crystal; symmetry; theory; result; experiment
X2-Lu2SiO5; C2/c; DFT (r2SCAN); "first-order pressure coefficient of the electronic gap 36.8 meV/GPa; theoretical band gap volume deformation potential -3.91 eV; theoretical change in the smallest direct energy gap per unit volumetric strain -3.91 eV; bulk modulus 106 GPa"; bulk modulus 113 GPa (polycrystal, 295 K, impulse excitation)
Y2Pd3Ge4; Cmce; DFT (r2SCAN); formation enthalpy -0.76 eV/atom; -